formula & symmetry & case & method & remark & result & measured \\
\hline
AgAuSn4 & P4/mmm & - & PET-OMat-S (machine-learned potential) & - & bulk modulus B_0 51 GPa & - \\
BaPdGa & P-6m2 & - & SevenNet-l3i5 (machine-learned potential) & - & lowest Γ-point phonon frequency excluding acoustic modes (imaginary reported as negative) 59.79 cm-1 & - \\
InN₆ScZr₄ & C2/m & - & DFT (r2SCAN) & - & N(E) within ~0.4 eV of E_F 0.225 states/eV per atom; highest phonon frequency at q = 0 for the cell used in the calculation 579.9 cm-1; excess enthalpy over a mechanical mixture of P-3m1 ScZr₂N₃ and P-3m1 InZr₂N₃ 20.73 meV per atom & - \\
As₄CSn₂ & Aea2 & - & PET-OMat-S (machine-learned potential) & - & bulk modulus B_0 20 GPa & - \\
barium fluoride & P6₃/mmc & - & DFT-PBEsol & - & E − E_fluorite 117.0 meV per atom & - \\
CdHg2Zn2Se5 & I-4m2 & - & TASK & - & conduction-band effective mass 0.10 m₀ & - \\
lanthanum niobate & I4₁/amd & - & HSEsol & - & calculated bandgap energy 5.66 eV & LaNbO4 (monoclinic fergusonite, C2/c): band gap = 4.35 eV (powder, UV-vis diffuse reflectance) \\
B₂CS & I-42d & - & DFT-PBEsol & - & hole effective mass (harmonic mean over directions) 0.332 m₀; G_VRH 218.0 GPa; VRH Young's modulus 492.7 GPa; C11 461.2 GPa; C12 83.46 GPa & - \\
Br₂CsFSn & P2₁/m & - & r2SCAN+SOC & - & average volume per atom 31.9 Å^3/atom & - \\
CoITe & Pmmn & +1.6% uniaxial strain parallel to [100] & r2SCAN+rVV10 & - & lowest Γ-point phonon frequency excluding acoustic modes (imaginary reported as negative) 53.53 cm-1 & - \\
Hf2ZrIr6Pt3 & C2/m & - & hybrid DFT (HSE06) & - & calculated bandgap energy 0.00 eV & - \\
BAlIn2N3P & Amm2 & - & DFT-PBEsol & - & G_VRH 74.08 GPa; VRH Young's modulus 190.1 GPa; highest phonon frequency at q = 0 for the cell used in the calculation 751.6 cm-1; excess enthalpy over a mechanical mixture of Amm2 BAl₃N₃P and Amm2 BIn₃N₃P 49.36 meV per atom; polycrystalline Poisson's ratio ν (Hill average) 0.283; Vickers hardness H_V from an empirical formula 11.19 GPa & - \\
gallium oxychloride & P2₁/m & - & r2SCAN+D3(BJ) & - & average volume per atom 18.2 Å^3/atom & - \\
irarsite (AsIrS) & P2₁3 & - & PET-OMat-S (machine-learned potential) & - & average volume per atom 16.7 Å^3/atom & - \\
Mo₂Ti & P4/nmm & - & DFT-PBEsol & - & C33 306.8 GPa; C44 77.32 GPa; intraband plasma frequency ω_p (isotropic average) 5.218 eV; unscreened plasma energy in the basal plane 5.704 eV; bare c-axis plasma frequency ω_p,c 4.075 eV; orientationally averaged ρλ figure of merit 7.760 10⁻¹⁶ Ω m² & - \\
4Hb-tantalum(IV) sulfide & - & (0001) plane strained biaxially by +1%, remaining dimensions unchanged & HSE06+D3(BJ) & - & N(E) within ~0.4 eV of E_F 0.417 states/eV per atom; strain energy per atom 3.086 meV per atom; avg. in-plane stress (+ = tension) 2.737 GPa & - \\
AgPt & Pm-3m & - & DFT-PBEsol & - & calculated bandgap energy 0.00 eV & - \\
Ti3MoSi2 & Fmm2 & - & DFT (r2SCAN) & - & d_max from Ti to its first coordination shell 3.295 Å & - \\
BiHf₂Ir₂Sb & P-4m2 & - & DFT (LDA) & without LO-TO splitting & highest optical phonon frequency at Γ 194 cm-1 & - \\
CsO₄Se & P-1 & - & hybrid DFT (HSE06) & - & calculated minimum direct band gap 5.854 eV; G_VRH 5.61 GPa; VRH Young's modulus 14.47 GPa; polycrystalline Poisson's ratio ν (Hill average) 0.289; v_L (polycrystal) 2.324 km/s; isotropic aggregate V_S 1.265 km/s & - \\
CdSeSnTe & R3m & - & DFT-PBEsol & - & average volume per atom 34.7 Å^3/atom & - \\
Sr2OIBr & Ima2 & +1.5% biaxial strain in the (100) plane & DFT (r2SCAN) & - & a 6.317 Å; lattice parameter b 12.69 Å; cell length c 7.706 Å; theoretical density 4.279 g/cm3; average nearest-neighbor distance 2.738 Å; min. Br–1NN distance 3.177 Å & - \\
nickel disilicide & Fm-3m & - & GFN1-xTB (tight binding) & without LO-TO splitting & highest optical phonon frequency at Γ 185 cm-1 & - \\
BPt₂ & P6₃/mmc & strained +3.38% in shear between [0001] and [11-20] & DFT (r2SCAN) & - & calculated bandgap energy 0.00 eV & - \\
N₃Ti₄ & I4/mmm & - & PET-MAD-S 1.6 (machine-learned potential) & - & average volume per atom 10.7 Å^3/atom & - \\
SnPbGe3Si3 & Pm & - & DFT (r2SCAN) & - & mean bond length at the Sn site for 4-fold coordination 2.632 Å; mean bond length at the Pb site for 4-fold coordination 2.707 Å & - \\
MgBiSe2Br & C2/m & - & r2SCAN+D4 & doubtful: it includes the strain energy of another functional's geometry & E_form -1.09 eV/atom & - \\
AgBaGa₃ & I4mm & - & hybrid DFT (HSE06) & - & N(E) within ~0.2 eV of E_F 0.363 states/eV per atom & - \\
CoGaRuTi & F-43m & - & WC & - & N(E) within ~0.2 eV of E_F 0.143 states/eV per atom & - \\
HfFe5 & Cmmm & - & PBEsol+SOC & - & N(E) within ~0.2 eV of E_F 0.628 states/eV per atom; largest local spin magnetic moment μ_spin 2.330 μB; magnitude of the largest atomic orbital magnetic moment 0.073 μB & - \\
Al₅N₄P & Imm2 & - & DFT-PBEsol & without LO-TO splitting & highest optical phonon frequency at Γ 744 cm-1 & - \\
NbPdTa₂ & P4/mmm & - & PET-OMat-S (machine-learned potential) & without LO-TO splitting & highest optical phonon frequency at Γ 212 cm-1 & - \\